Computed values

According to PBEsol+DMFT at 600 K with a fixed double counting, paramagnetic, FeCo2Al8 (Immm) has a DMFT bandgap Eg in the PM phase of 0.0 eV, a DMFT mass renormalization of 1.71, a DMFT electronic specific heat coefficient per formula unit of 17.2 mJ/(mol K²), a largest instantaneous local magnetic moment along one axis from DMFT of 1.75 μB and a largest PM-state long-lived site magnetic moment along one axis calculated with DMFT of 0.68 μB.

At the r2SCAN+DMFT at 600 K with a fixed double counting, paramagnetic level, V₂ZnC MAX phase shows a DMFT bandgap Eg in the PM phase of 0.0 eV, a DMFT mass renormalization of 1.20, a DMFT electronic specific heat coefficient per formula unit of 4.5 mJ/(mol K²), a largest instantaneous local magnetic moment along one axis from DMFT of 1.79 μB and a largest PM-state long-lived site magnetic moment along one axis calculated with DMFT of 0.10 μB.

At the PBEsol+DMFT at 600 K with a fixed double counting, paramagnetic level, Mn5B6 (Cmmm) shows a DMFT bandgap Eg in the PM phase of 0.0 eV, a largest instantaneous local magnetic moment along one axis from DMFT of 2.35 μB and a largest PM-state long-lived site magnetic moment along one axis calculated with DMFT of 1.51 μB.

At the PBEsol+DMFT at 600 K with a fixed double counting, paramagnetic level, Ti₄VN₄ (I4/m) (double counting: fixed, bands: pbesol, kelvin: 600) shows a DMFT bandgap Eg in the PM phase of 0.0 eV, a DMFT mass renormalization of 1.43, a DMFT electronic specific heat coefficient per formula unit of 21.4 mJ/(mol K²), a largest PM-state long-lived site magnetic moment along one axis calculated with DMFT of 0.66 μB and a largest instantaneous local magnetic moment along one axis from DMFT of 1.935 μB.

At the PBEsol+DMFT at 600 K with a fixed double counting, paramagnetic level, PdPt2Zn8 (Immm) shows a DMFT bandgap Eg in the PM phase of 0.0 eV, a DMFT mass renormalization of 1.00, a DMFT electronic specific heat coefficient per formula unit of 7.3 mJ/(mol K²), a largest instantaneous local magnetic moment along one axis from DMFT of 0.50 μB and a largest PM-state long-lived site magnetic moment along one axis calculated with DMFT of 0.01 μB.

Experimentally, Dy2Mo2O7 (Fd-3m) has a band gap of 0.17 eV (single crystal, 10 K, optical conductivity). At the PBEsol+DMFT at 600 K with J = 0.1 eV, paramagnetic level, Dy₂Mo₂O₇ (Fd3̄m) (j: 0.1, double counting: following, bands: pbesol, kelvin: 600) (remark: 4f levels left out; 4f moments left out) shows a DMFT bandgap Eg in the PM phase of 0.0 eV, a DMFT mass renormalization of 1.84, a DMFT electronic specific heat coefficient per formula unit of 51.2 mJ/(mol K²), a largest PM-state long-lived site magnetic moment along one axis calculated with DMFT of 0.76 μB and a largest instantaneous local magnetic moment along one axis from DMFT of 1.64 μB.

At the PBEsol+DMFT at 600 K with a fixed double counting, paramagnetic level, HfMnAl (Imma) (double counting: fixed, bands: pbesol, kelvin: 600) shows a DMFT bandgap Eg in the PM phase of 0.0 eV, a DMFT mass renormalization of 2.98, a DMFT electronic specific heat coefficient per formula unit of 26.0 mJ/(mol K²), a DMFT local moment m_loc on long timescales of 1.92 μB and a largest instantaneous local magnetic moment along one axis from DMFT of 2.70 μB.

In experiments on Mo2GaC (P63/mmc), the band gap is 0 eV (MAX phase, a metal, no gap). At the PBEsol+DMFT at 600 K with a fixed double counting, paramagnetic level, Mo₂GaC MAX phase shows a DMFT bandgap Eg in the PM phase of 0.0 eV, a DMFT mass renormalization of 1.11, a DMFT electronic specific heat coefficient per formula unit of 5.9 mJ/(mol K²), an instantaneous local moment from dynamical mean-field theory of 1.753 μB and a DMFT local moment m_loc on long timescales of 0.10 μB.

At the r2SCAN+DMFT at 600 K with a fixed double counting, paramagnetic level, Fe₅CoGa₂ (P4̄m2) (double counting: fixed, bands: r2scan, kelvin: 600) shows a DMFT bandgap Eg in the PM phase of 0.0 eV, a largest PM-state long-lived site magnetic moment along one axis calculated with DMFT of 2.30 μB and a largest instantaneous local magnetic moment along one axis from DMFT of 2.61 μB.

Experimentally, BiCoO3 (tetragonal perovskite, P4mm) has a band gap of 1.7 eV (powder, soft X-ray emission and absorption). At the PBEsol+DMFT at 600 K with J = 0.3 eV, paramagnetic level, BiCoO₃ (Pnma) (j: 0.3, double counting: following, bands: pbesol, kelvin: 600) shows a DMFT bandgap Eg in the PM phase of 0.6 eV, a largest PM-state long-lived site magnetic moment along one axis calculated with DMFT of 0.01 μB and a largest instantaneous local magnetic moment along one axis from DMFT of 0.96 μB.

When Co2Ge (hexagonal, P63/mmc) is measured, the band gap is 0 eV (metallic, no gap). At the r2SCAN+DMFT at 600 K with a fixed double counting, paramagnetic level, Co₂Ge (Pnma) shows a DMFT bandgap Eg in the PM phase of 0.0 eV, a largest instantaneous local magnetic moment along one axis from DMFT of 1.43 μB and a largest PM-state long-lived site magnetic moment along one axis calculated with DMFT of 0.34 μB.

According to r2SCAN+DMFT at 600 K with a fixed double counting, paramagnetic, Mn3Co4Si (I4/mmm) has a DMFT bandgap Eg in the PM phase of 0.0 eV, a largest instantaneous local magnetic moment along one axis from DMFT of 3.48 μB and a largest PM-state long-lived site magnetic moment along one axis calculated with DMFT of 3.25 μB.

According to r2SCAN+DMFT at 600 K with a fixed double counting, paramagnetic, TmFe₄B (P6/mmm) (remark: 4f levels left out; 4f moments left out) has a DMFT bandgap Eg in the PM phase of 0.0 eV, a largest instantaneous local magnetic moment along one axis from DMFT of 2.21 μB and a largest PM-state long-lived site magnetic moment along one axis calculated with DMFT of 1.49 μB.

At the PBEsol+DMFT at 600 K with a fixed double counting, paramagnetic level, Mn₅Ga (Cmmm) shows a DMFT bandgap Eg in the PM phase of 0.0 eV, a largest instantaneous local magnetic moment along one axis from DMFT of 3.59 μB and a DMFT local moment m_loc on long timescales of 3.40 μB.

At the r2SCAN+DMFT at 600 K with a fixed double counting, paramagnetic level, Ti₂Nb₂C₃ (C2/m) shows a DMFT bandgap Eg in the PM phase of 0.0 eV, a DMFT mass renormalization of 1.08, a DMFT electronic specific heat coefficient per formula unit of 5.4 mJ/(mol K²), a largest instantaneous local magnetic moment along one axis from DMFT of 1.67 μB and a largest PM-state long-lived site magnetic moment along one axis calculated with DMFT of 0.07 μB.

According to r2SCAN+DMFT at 600 K with a fixed double counting, paramagnetic, ZrCoGe2 (P4/nmm) has a DMFT bandgap Eg in the PM phase of 0.0 eV, a DMFT mass renormalization of 1.21, a DMFT electronic specific heat coefficient per formula unit of 5.2 mJ/(mol K²), a largest instantaneous local magnetic moment along one axis from DMFT of 1.41 μB and a largest PM-state long-lived site magnetic moment along one axis calculated with DMFT of 0.16 μB.

At the PBEsol+DMFT at 600 K with a fixed double counting, paramagnetic level, Co8H (P-3m1) shows a DMFT bandgap Eg in the PM phase of 0.0 eV, a DMFT mass renormalization of 2.03, a DMFT electronic specific heat coefficient per formula unit of 121.1 mJ/(mol K²), a largest instantaneous local magnetic moment along one axis from DMFT of 1.62 μB and a largest PM-state long-lived site magnetic moment along one axis calculated with DMFT of 0.77 μB.

At the PBEsol+DMFT at 600 K with a fixed double counting, paramagnetic level, Co₃Ga₂Ge₂ (Immm) shows a DMFT bandgap Eg in the PM phase of 0.0 eV, a DMFT mass renormalization of 1.44, a DMFT electronic specific heat coefficient per formula unit of 13.0 mJ/(mol K²), a largest instantaneous local magnetic moment along one axis from DMFT of 1.38 μB and a largest PM-state long-lived site magnetic moment along one axis calculated with DMFT of 0.24 μB.

According to r2SCAN+DMFT at 600 K with a fixed double counting, paramagnetic, CaMn3Al9 (C2/m) (double counting: fixed, kelvin: 600) has a DMFT bandgap Eg in the PM phase of 0.0 eV and a largest instantaneous local magnetic moment along one axis from DMFT of 2.24 μB.

According to r2SCAN+DMFT at 600 K with a fixed double counting, paramagnetic, Ti₂NbSi (Cmcm) has a DMFT bandgap Eg in the PM phase of 0.0 eV, a DMFT mass renormalization of 1.20, a largest instantaneous local magnetic moment along one axis from DMFT of 1.72 μB and a largest PM-state long-lived site magnetic moment along one axis calculated with DMFT of 0.10 μB.

According to r2SCAN+DMFT at 600 K with U = 8.5 eV and a fixed double counting, paramagnetic, CaNi₂P₄ (Fddd) (u: 8.5, double counting: fixed, bands: r2scan, kelvin: 600) has a DMFT bandgap Eg in the PM phase of 0.0 eV and a DMFT mass renormalization of 1.14.

At the PBEsol+DMFT at 600 K with a fixed double counting, paramagnetic level, ScTi₃N₄ (R3̄m) (double counting: fixed, bands: pbesol, kelvin: 600) shows a DMFT bandgap Eg in the PM phase of 0.0 eV, a DMFT mass renormalization of 1.18, a DMFT electronic specific heat coefficient per formula unit of 8.8 mJ/(mol K²), a largest PM-state long-lived site magnetic moment along one axis calculated with DMFT of 0.11 μB and a largest instantaneous local magnetic moment along one axis from DMFT of 1.45 μB.

According to PBEsol+DMFT at 600 K with a fixed double counting, paramagnetic, Co₁₃Ni₂ (P1̄) has a DMFT bandgap Eg in the PM phase of 0.0 eV, a DMFT mass renormalization of 3.55, a DMFT electronic specific heat coefficient per formula unit of 708.6 mJ/(mol K²), a largest instantaneous local magnetic moment along one axis from DMFT of 1.73 μB and a largest PM-state long-lived site magnetic moment along one axis calculated with DMFT of 1.21 μB.

According to PBEsol+DMFT at 600 K with a fixed double counting, paramagnetic, Ni₂CrS₄ (Imma) has a DMFT bandgap Eg in the PM phase of 0.0 eV, a largest instantaneous local magnetic moment along one axis from DMFT of 3.16 μB and a largest PM-state long-lived site magnetic moment along one axis calculated with DMFT of 2.86 μB.